DFT results

We ran LDA on the cobalt rhodium chloride CoRhCl6 (No. 148) (12 GPa) and found that its net moment is 0.00 μB/atom. We ran PET-OMat-S (machine-learned potential) on Ti4TaCrSi4 (P3m1) and found that its volume is 17.2 Å³/atom. We ran PBEsol on NiPd3 (Cmmm) and found that its density of states within about 0.2 eV of the Fermi level is 1.679 states/eV per atom, its mean Fermi velocity is 2.587 10⁵ m/s, its spin polarisation near the Fermi level is -56.75 %, its shear modulus (Hill average) is 72.94 GPa, its Young's modulus (Hill average) is 195.6 GPa and its largest spin moment on one atom is 0.917 μB. When the yttrium chromium silicide YCr2Si2 (No. 139) (under biaxial strain of +2% in the (001) plane) is calculated with PET-OMat-S (machine-learned potential), the energy relative to the unstrained cell is 5.212 meV/atom and the mean in-plane stress, positive in tension is 2.573 GPa. We ran PBEsol on the lutetium nickel aluminum germanide Lu3NiAl3Ge2 (No. 189) and found that its reflectance at 589 nm is 50.99 %, its refractive index at 589 nm is 4.043, its extinction coefficient at 589 nm is 2.750, its refractive index at 193 nm is 1.166 and its extinction coefficient at 193 nm is 2.245. When intermetallic Y2AuAg3 (No. 99) is calculated with TM, the energy of formation is -0.41 eV/atom. We ran SCAN0 on AlGaS2Te (No. 25) (+4.5% shear deformation between [100] and [001]) and found that its calculated smallest direct gap is 4.174 eV. When ordered Ge0.5Sn0.5S0.25Te0.75 (No. 123) is calculated with HSE06, the calculated band gap is 0.00 eV. When TaSbRh6 (No. 123) (uniaxial strain ∥ [110]: -3.6%) is calculated with PBEsol, the density of states within about 0.2 eV of the Fermi level is 0.622 states/eV per atom, the energy relative to the unstrained cell is 25.63 meV/atom and the uniaxial stress, positive in tension is -16.39 GPa. When C2N2Se3 (No. 62) (3 GPa) is calculated with r²SCAN+D3(BJ), the volume is 18.2 Å³/atom. When C2N2Se3 (Pnma) at ambient pressure is measured, the volume is 21.32 Å³/atom (125 K, diffraction). When the yttrium platinum phosphide YPtP (No. 187) is calculated with PBEsol, the density of states within about 0.2 eV of the Fermi level is 0.387 states/eV per atom, the mean Fermi velocity is 5.352 10⁵ m/s, the shear modulus (Hill average) is 55.08 GPa, the Young's modulus (Hill average) is 146.0 GPa, the elastic constant C11 is 260.0 GPa and the elastic constant C12 is 165.6 GPa. When intermetallic TaAg3 (No. 187) is calculated with r2SCAN, the volume is 17.4 Å³/atom. When In4Bi2SeS (I-4m2) is calculated with HSE06, the calculated band gap is 0.00 eV. When AlB2-type niobium diboride (No. 191) is calculated with TM, the volume is 9.1 Å³/atom. When Li2TaO3 (Immm) is calculated with MACE-MPA-0 (machine-learned potential), the shear modulus (Hill average) is 93.88 GPa, the Young's modulus (Hill average) is 234.4 GPa, the Poisson's ratio (Hill average) is 0.248, the longitudinal speed of sound in a polycrystal is 6.274 km/s, the transverse speed of sound in a polycrystal is 3.630 km/s and the elastic Debye temperature is 567.8 K. When intermetallic TiCuFeAl (No. 216) is calculated with PET-OMat-S (machine-learned potential) (remark: without LO-TO splitting), the top optical phonon is 305 cm-1. When intermetallic TaTiCo3Cu (No. 160) is calculated with EAM (force field), the volume is 13.1 Å³/atom. When hcp Cu (P63/mmc) (+4.5% biaxial strain in the (0001) plane) is calculated with LDA, the volume is 11.5 Å³/atom. Experiment gives unstrained Cu (Fm-3m) a volume of 11.81 Å³/atom (diffraction). We ran PET-OMAD-S+D3(BJ) (machine-learned potential) on ditantalum pentoxide (No. 55) (uniaxial strain ∥ [100]: -1%) and found that its energy relative to the unstrained cell is 0.083 meV/atom and its uniaxial stress, positive in tension is -0.177 GPa. We ran HSE06 on Fe4As3PSe4 (P1) (P1 order with 40% unlike pairs) and found that its volume is 15.1 Å³/atom. We ran CHGNet 0.3.0+D3(BJ) (machine-learned potential) on C5H16N2O10P2 (No. 2) (0.5 GPa) and found that its volume is 8.4 Å³/atom. Experimentally, C5H16N2O10P2 (P-1) at ambient pressure has a volume of 8.76 Å³/atom (193 K, diffraction). When Ni5GaAs (P4/mmm) is calculated with PET-OMat-S (machine-learned potential), the bulk modulus is 170 GPa. We ran PBEsol on intermetallic AgNi3Cu3Al (No. 160) and found that its volume is 11.9 Å³/atom. When C8H26Al2N4 (No. 2) (1.5 GPa) is calculated with r²SCAN+D3(BJ), the calculated band gap is 4.11 eV.